{"formula": "Sr₄ZnIn", "sg": "P4/mmm", "xc": "PBEsol", "volume [Å³ per atom]": 36.9}
{"formula": "fergusonite YNbO4", "sg": "C2/c", "xc": "r2SCAN", "volume [Å³ per atom]": 12.3, "experimental value": "volume 12.22 Å³/atom (diffraction)"}
{"formula": "TiPtPd₂", "sg": "P4/mmm", "xc": "r2SCAN", "volume [Å³ per atom]": 14.8}
{"formula": "La₆InPbGe", "sg": "P6̄", "xc": "PET-OMAD-S (machine-learned potential)", "volume [Å³ per atom]": 31.4}
{"formula": "Ga₃AlSeTe₅", "sg": "Cm", "xc": "PBEsol", "volume [Å³ per atom]": 29.9}
{"formula": "Ta₂Ru", "sg": "I4/mmm", "xc": "PBEsol", "volume [Å³ per atom]": 16.2}
{"formula": "Na3CaTa4N8", "sg": "R-3m", "xc": "PBEsol", "volume [Å³ per atom]": 11.7}
{"formula": "NaLi₃H₄Se₄", "sg": "P2", "xc": "PBEsol", "volume [Å³ per atom]": 19.0}
{"formula": "YPd₆Sb", "sg": "P4/mmm", "xc": "BEEF-vdW", "volume [Å³ per atom]": 17.5}
{"formula": "Ni₂InSn₃", "sg": "Pn3̄m", "xc": "HSE06", "volume [Å³ per atom]": 19.7}
{"formula": "TiSbTe", "sg": "Immm", "xc": "PBEsol", "volume [Å³ per atom]": 22.4}
{"formula": "beryllium sulfide", "sg": "P3̄m1", "xc": "LDA", "volume [Å³ per atom]": 15.0}
{"formula": "Ag₂HgSI₂", "sg": "Cmc2₁", "xc": "HSE06", "volume [Å³ per atom]": 32.5, "experimental value": "volume 30.60 Å³/atom (diffraction)"}
{"formula": "Nb₂TiVO₈", "sg": "Cmmm", "xc": "r2SCAN", "volume [Å³ per atom]": 11.1}
{"formula": "K₃YCl₆", "sg": "R3̄", "xc": "PET-MAD-S 1.6+D3(BJ) (machine-learned potential)", "volume [Å³ per atom]": 31.9}
{"formula": "Sc₂Ni₂Si", "sg": "C2/c", "xc": "r2SCAN", "volume [Å³ per atom]": 15.2}
{"formula": "ZrIBr", "sg": "Cm", "xc": "HSE06+D3(BJ)", "volume [Å³ per atom]": 27.6}
{"formula": "SnMoPtSe6", "sg": "Cm", "xc": "rev-vdW-DF2", "volume [Å³ per atom]": 22.9}
{"formula": "V4Al5", "sg": "I4/mmm", "xc": "PBEsol", "volume [Å³ per atom]": 14.1}
{"formula": "Mg₃HfTi₂N₆", "sg": "C2/m", "xc": "r2SCAN", "volume [Å³ per atom]": 10.2}
{"formula": "NbMoWSSe₅", "sg": "Cm", "xc": "r2SCAN+D3(BJ)", "volume [Å³ per atom]": 20.5}
{"formula": "CuAgTlAlS₄", "sg": "I4̄", "xc": "r2SCAN", "volume [Å³ per atom]": 21.7}
{"formula": "BiSbSe₄", "sg": "P1̄", "xc": "HSE06+D3", "volume [Å³ per atom]": 29.0}
{"formula": "Co5Pd", "sg": "P4/mmm", "xc": "SevenNet-l3i5 (machine-learned potential)", "volume [Å³ per atom]": 11.9}